First-principles data

crystal  space group  functional  result  experiment
hexagonal close-packed Pd  -  EAM (force field)  E − E_bcc -22.80 meV per atom  -
tetragonal GdNbO4  I4_1/a  HSE06  calculated band gap 5.48 eV  GdNbO4 (C2/c): optical gap = 4.93 eV (from a fit that allows for excitons, at an unstated temperature, by diffuse reflectance, on a powder)